open-framework silicon (Si24) was studied in DFT-PBEsol, where its lattice constant a equals 3.825 Å, its lattice constant b equals 10.70 Å, its lattice constant c equals 12.65 Å, its density equals 2.163 g/cm³ and its mean distance to the nearest neighbour equals 2.339 Å. When it is measured, a = 3.815, b = 10.684, c = 12.628 Å (single crystal, 100 K, single-crystal X-ray diffraction, on the paper's own axes) and the density is 2.163 g/cm³ (Si24). Ru3Co6Cu5 in P3m1 (-1% uniaxial strain along [0001]) was studied in DFT-PBEsol, where its lattice constant a equals 2.562 Å, its lattice constant c equals 28.20 Å, its density equals 10.10 g/cm³, its mean distance to the nearest neighbour equals 2.466 Å, its shortest distance from Co to its first shell of neighbours equals 2.393 Å and its longest distance from Co to its first shell of neighbours equals 2.562 Å. Within DFT-PBE, SmLa2Ni2Sb7 in Cmmm is found to have a lattice constant a of 4.951 Å, a lattice constant b of 27.30 Å and a lattice constant c of 4.538 Å. Within DFT-PBE, Hf5FeBi3 in P63/mcm is found to have a lattice constant a of 8.847 Å and a lattice constant c of 5.841 Å. Within DFT (r2SCAN), NiPdSi2 in P21 is found to have a lattice constant a of 4.472 Å, a lattice constant b of 4.880 Å, a lattice constant c of 4.666 Å, a density of 7.225 g/cm³, a mean distance to the nearest neighbour of 2.392 Å and a β of the conventional cell of 92.49 °. ordered Hf0.6Zr0.4N in R-3m (+2% biaxial strain in the (0001) plane) was studied in DFT-PBE, where its lattice constant a equals 3.295 Å, its lattice constant c equals 38.89 Å, its density equals 10.74 g/cm³, its mean distance to the nearest neighbour equals 2.289 Å, its shortest distance from N to its first shell of neighbours equals 2.274 Å and its longest distance from N to its first shell of neighbours equals 2.337 Å. Within DFT-PBE, InGaAlN3 in P3m1 (-0.75% biaxial strain in the (11-20) plane) is found to have a lattice constant a of 3.062 Å, a lattice constant c of 7.551 Å, a density of 6.827 g/cm³, a mean distance to the nearest neighbour of 2.126 Å, a shortest distance from In to its first shell of neighbours of 2.286 Å and a longest distance from In to its first shell of neighbours of 2.294 Å. MgLa2S4 in Fd-3m (at 4.5 GPa) was studied in DFT-PBEsol, where its lattice constant a equals 11.27 Å, its density equals 3.992 g/cm³, its mean distance to the nearest neighbour equals 2.553 Å, its shortest distance from La to its first shell of neighbours equals 2.812 Å, its longest distance from La to its first shell of neighbours equals 2.812 Å and its change in volume equals -6.539 %. PtPdSi in Pm was studied in DFT-PBEsol, where its lattice constant a equals 6.388 Å, its lattice constant b equals 3.520 Å, its lattice constant c equals 6.467 Å, its density equals 12.93 g/cm³, its mean distance to the nearest neighbour equals 2.438 Å and its β of the conventional cell equals 119.2 °. Within DFT-PBE, Ti4PtSi3 in Pm (+3% uniaxial strain along [001]) is found to have a lattice constant a of 5.063 Å, a lattice constant b of 3.637 Å, a lattice constant c of 6.887 Å, a density of 6.164 g/cm³, a mean distance to the nearest neighbour of 2.504 Å and a shortest distance from Pt to its first shell of neighbours of 2.425 Å. SrCaRu2O6 in I-42m (+3% uniaxial strain along [110]) was studied in DFT-PBEsol, where its lattice constant a equals 5.536 Å, its lattice constant c equals 7.597 Å, its density equals 6.074 g/cm³, its mean distance to the nearest neighbour equals 2.047 Å, its shortest distance from O to its first shell of neighbours equals 1.898 Å and its longest distance from O to its first shell of neighbours equals 2.029 Å. Within PBE+U, Y2MnO4 in Cmce is found to have a lattice constant a of 5.652 Å, a lattice constant b of 11.96 Å and a lattice constant c of 5.715 Å. Within DFT-PBEsol, Pt2AgCu3 in Pm is found to have a lattice constant a of 4.667 Å, a lattice constant b of 2.704 Å, a lattice constant c of 6.481 Å, a density of 13.98 g/cm³, a mean distance to the nearest neighbour of 2.594 Å and a β of the conventional cell of 90.61 °. Within PBE+D3(BJ), TaWSe4 in P-6m2 (+1% biaxial strain in the (0001) plane) is found to have a lattice constant a of 3.397 Å, a lattice constant c of 12.47 Å, a density of 9.073 g/cm³, a mean distance to the nearest neighbour of 2.572 Å, a shortest distance from Ta to its first shell of neighbours of 2.588 Å and a longest distance from Ta to its first shell of neighbours of 2.588 Å. In the lab, unstrained W0.50Ta0.50Se2 (alloy, CdCl2 type, R-3m) shows a density of 8.999 g/cm³ (powder, X-ray density). In2PN in P-4m2 was studied in DFT-PBE, where its lattice constant a equals 3.896 Å, its lattice constant c equals 5.491 Å, its density equals 5.473 g/cm³ and its mean distance to the nearest neighbour equals 2.326 Å. Within DFT (r2SCAN), Hf2Ti5IrSi8 in Pm (+1.2% biaxial strain in the (010) plane) is found to have a lattice constant a of 6.538 Å, a lattice constant b of 3.694 Å, a lattice constant c of 10.16 Å, a density of 6.861 g/cm³, a mean distance to the nearest neighbour of 2.504 Å and a shortest distance from Si to its first shell of neighbours of 2.381 Å. Fe2CoNi5 in Pmmm (-2.4% biaxial strain in the (100) plane) was studied in DFT-PBEsol, where its lattice constant a equals 3.564 Å, its lattice constant b equals 3.439 Å, its lattice constant c equals 6.766 Å, its density equals 9.293 g/cm³, its mean distance to the nearest neighbour equals 2.408 Å and its shortest distance from Fe to its first shell of neighbours equals 2.401 Å. rutile titanium dioxide (-0.8% uniaxial strain along [001]) was studied in DFT-PBE, where its lattice constant a equals 4.659 Å, its lattice constant c equals 2.944 Å, its density equals 4.150 g/cm³, its mean distance to the nearest neighbour equals 1.954 Å, its shortest distance from Ti to its first shell of neighbours equals 1.954 Å and its longest distance from Ti to its first shell of neighbours equals 2.009 Å. Experimentally, unstrained TiO2 (rutile, P42/mnm) has a = 4.58, c = 2.95 Å and a density of 4.23 g/cm³. Within DFT-PBE, Cs2MoNaF6 in Fm-3m (+2.4% biaxial strain in the (111) plane) is found to have a lattice constant a of 9.097 Å, a density of 4.405 g/cm³, a mean distance to the nearest neighbour of 2.342 Å, a shortest distance from Mo to its first shell of neighbours of 2.089 Å, a longest distance from Mo to its first shell of neighbours of 2.089 Å and a strain normal to the (111) plane of -1.593 %. Li2TaNbO6 in R-3 was studied in DFT-PBEsol, where its lattice constant a equals 5.162 Å, its lattice constant c equals 13.72 Å, its density equals 6.037 g/cm³ and its mean distance to the nearest neighbour equals 1.982 Å. Within DFT-PBEsol, Pt2GaBi in Pmmn (-1% biaxial strain in the (001) plane) is found to have a lattice constant a of 4.042 Å, a lattice constant b of 5.463 Å, a lattice constant c of 7.021 Å, a density of 14.33 g/cm³, a mean distance to the nearest neighbour of 2.605 Å and a shortest distance from Pt to its first shell of neighbours of 2.530 Å. Within DFT-PBE, Cs2NiP2 in Cmcm is found to have a lattice constant a of 6.992 Å, a lattice constant b of 14.74 Å and a lattice constant c of 5.946 Å. Within DFT-PBE, lithium metathioborate in R3m (at 2 GPa) is found to have a lattice constant a of 3.342 Å, a lattice constant c of 18.50 Å, a density of 2.279 g/cm³, a mean distance to the nearest neighbour of 1.964 Å, a shortest distance from B to its first shell of neighbours of 1.760 Å and a longest distance from B to its first shell of neighbours of 1.760 Å. Within DFT-PBE, ordered Si0.125Ge0.875 in Pmm2 (+1% biaxial strain in the (001) plane) is found to have a lattice constant a of 4.079 Å, a lattice constant b of 13.44 Å, a lattice constant c of 6.960 Å, a density of 4.670 g/cm³, a mean distance to the nearest neighbour of 2.473 Å and a shortest distance from Si to its first shell of neighbours of 2.418 Å. Within DFT-PBEsol, Pt4S3Se3Te2 in Pm (+1.6% uniaxial strain along [010]) is found to have a lattice constant a of 5.008 Å, a lattice constant b of 3.809 Å, a lattice constant c of 12.91 Å, a density of 9.232 g/cm³, a mean distance to the nearest neighbour of 2.468 Å and a shortest distance from Pt to its first shell of neighbours of 2.384 Å. Within DFT-PBE, CsRbPtCl6 in F-43m is found to have a lattice constant a of 10.39 Å, a density of 3.704 g/cm³, a mean distance to the nearest neighbour of 2.648 Å, a shortest distance from Cs to its first shell of neighbours of 3.683 Å and a longest distance from Cs to its first shell of neighbours of 3.683 Å. Within DFT-PBEsol, CoNiB in Ima2 is found to have a lattice constant a of 4.157 Å, a lattice constant b of 4.916 Å, a lattice constant c of 4.921 Å, a density of 8.483 g/cm³, a mean distance to the nearest neighbour of 2.092 Å and a shortest distance from Co to its first shell of neighbours of 2.095 Å. Within DFT-PBEsol, Hf2Zr2WC5 in R-3m (+0.5% biaxial strain in the (0001) plane) is found to have a lattice constant a of 3.246 Å, a lattice constant c of 39.53 Å, a density of 10.82 g/cm³, a mean distance to the nearest neighbour of 2.275 Å, a shortest distance from Zr to its first shell of neighbours of 2.316 Å and a longest distance from Zr to its first shell of neighbours of 2.328 Å. Within PBE+D3(BJ), ordered TaS0.75Se1.25 in Pm (+1% biaxial strain in the (001) plane) is found to have a lattice constant a of 5.910 Å, a lattice constant b of 3.410 Å, a lattice constant c of 12.48 Å, a density of 8.021 g/cm³, a mean distance to the nearest neighbour of 2.523 Å and a shortest distance from S to its first shell of neighbours of 2.458 Å. Within DFT-PBE, Mg4Se3S in Pm-3m is found to have a lattice constant a of 5.438 Å, a density of 3.781 g/cm³, a mean distance to the nearest neighbour of 2.719 Å, a shortest distance from Se to its first shell of neighbours of 2.719 Å and a longest distance from Se to its first shell of neighbours of 2.719 Å. Within DFT-PBE, TiNbMo2 in Imm2 (-0.75% biaxial strain in the (001) plane) is found to have a lattice constant a of 3.168 Å, a lattice constant b of 4.440 Å, a lattice constant c of 9.279 Å, a density of 8.464 g/cm³, a mean distance to the nearest neighbour of 2.714 Å and a shortest distance from Ti to its first shell of neighbours of 2.729 Å. Within rVV10, AlBN2 in P3m1 is found to have a lattice constant a of 2.876 Å, a lattice constant c of 12.70 Å, a density of 2.403 g/cm³ and a mean distance to the nearest neighbour of 1.667 Å.